DFT results

We ran PET-OMat-S (machine-learned potential) on Ru3Co2NiAl6 [Cmmm] and found that its shear modulus (Hill average) is 98.53 GPa, its Young's modulus (Hill average) is 249.3 GPa, its Poisson's ratio (Hill average) is 0.265, its longitudinal speed of sound in a polycrystal is 6.651 km/s, its transverse speed of sound in a polycrystal is 3.760 km/s and its elastic Debye temperature is 533.1 K.

When Co2HfV2 [I4/mmm] is calculated with MACE-MPA-0 (machine-learned potential), the formation energy is 0.04 eV/atom.

When AgCu3Co2Sb2 [R3m] is calculated with MACE-MPA-0 (machine-learned potential), the formation energy is 0.18 eV/atom.

We ran DFT-LDA on Mg2Ag3Zn [R-3m] (on the lattice of Mg2Cu3Zn) and found that its density of states within about 0.2 eV of the Fermi level is 0.352 states/eV per atom.

We ran DFT (PBE) on BaSrTi2O6 [R3m] and found that its hole mass (harmonic mean over directions) is 1.400 m_e.

In experiments on unstrained CdTe (F-43m), the highest zone-centre phonon is 141 cm⁻¹ (Raman scattering). When cubic CdTe [F-43m] (+3.6% uniaxial strain along [001], other dimensions held) is calculated with AM05 (remark: without LO-TO splitting), the highest zone-center phonon is 130 cm-1.

We ran MACE-MPA-0+D3(BJ) (machine-learned potential) on YIn2AlN4 [I4/mmm] (at 2 GPa) and found that its lowest optical phonon at the zone centre (negative if imaginary) is -323.4 cm⁻¹.

We ran DFT (PBE) on Y3Sc2AlN6 [P3m1] (P3m1 order with 7% unlike pairs) and found that its density is 5.125 g/cm³, its mean distance to the nearest neighbour is 2.317 Å, its lattice constant a is 3.297 Å and its lattice constant c is 32.19 Å.

When Sc3YGaN5 [Cm] is calculated with DFT (PBEsol), the volume is 11.6 Å³/atom.

When CoCO3 [R-3c] (+3% uniaxial strain along [0001], other dimensions held) is calculated with DFT (PBE), the largest spin moment on one atom is 2.503 μB, the energy relative to the unstrained cell is 3.656 meV/atom and the uniaxial stress, positive in tension is 4.015 GPa.

When MgZn5S6 [Cm] (+2% uniaxial strain along [001]) is calculated with GLLB-SC, the computed band gap is 3.68 eV.

We ran EAM (force field) on Co3Pt2 [C2/m] and found that its volume is 12.5 Å³/atom.

In experiments on C (diamond, Fd-3m), the highest zone-centre phonon is 1332 cm⁻¹ (single crystal, T2g, Raman). When C [Cmcm] is calculated with DFT (PBE) (remark: without LO-TO splitting), the highest zone-center phonon is 1322 cm-1.

When InGaPAs [Pmm2] (+1% biaxial strain in the (100) plane, other dimensions held) is calculated with PET-MAD-S 1.6+D3(BJ) (machine-learned potential) (remark: without LO-TO splitting), the highest zone-center phonon is 317 cm-1.

We ran DFT (PBE) on WSnS2Te2 [Imm2] (-1% biaxial strain in the (100) plane) and found that its density of states within about 0.4 eV of the Fermi level is 0.442 states/eV per atom.

When TaNbAsP [Imm2] (-2% biaxial strain in the (001) plane) is calculated with DFT (PBE), the lattice constant a is 3.323 Å, the lattice constant b is 3.347 Å, the lattice constant c is 11.85 Å, the density is 9.567 g/cm³, the mean distance to the nearest neighbour is 2.545 Å and the shortest distance from As to its first shell of neighbours is 2.592 Å.

Measurements on ZrN (Fm-3m) find a volume of 11.99 Å³/atom (diffraction). When cubic ZrN is calculated with DFT-LDA, the volume is 11.6 Å³/atom.

When GeSi4C5 [R3m] is calculated with DFT (PBE), the density is 3.756 g/cm³, the mean distance to the nearest neighbour is 1.904 Å, the lattice constant a is 3.127 Å, the lattice constant c is 38.39 Å and the mean distance from the Ge site to its 4 nearest neighbours is 1.956 Å.

When Ba2ZrTiO6 [Fm-3m] is calculated with DFT (PBEsol), the formation energy is -3.31 eV/atom.

When Pb7S6Se [C2/m] (+2% uniaxial strain along [001], other dimensions held) is calculated with r2SCAN meta-GGA (remark: doubtful), the electron effective mass is 0.17 m_e.

When Ga4P3N [P-43m] is calculated with DFT (PBE) (remark: doubtful), the density of states within about 0.2 eV of the Fermi level is 0.023 states/eV per atom.

We ran PET-OMat-S (machine-learned potential) on Sr2FeOsO6 [P4/mmm] and found that its volume is 12.6 Å³/atom.

When SnGe [P6_3mc] is calculated with rev-vdW-DF2, the formation energy is 0.06 eV/atom.

We ran DFT (PBEsol) on SrAl2ZrO6 [P4/mmm] and found that its electron effective mass is 0.59 m_e.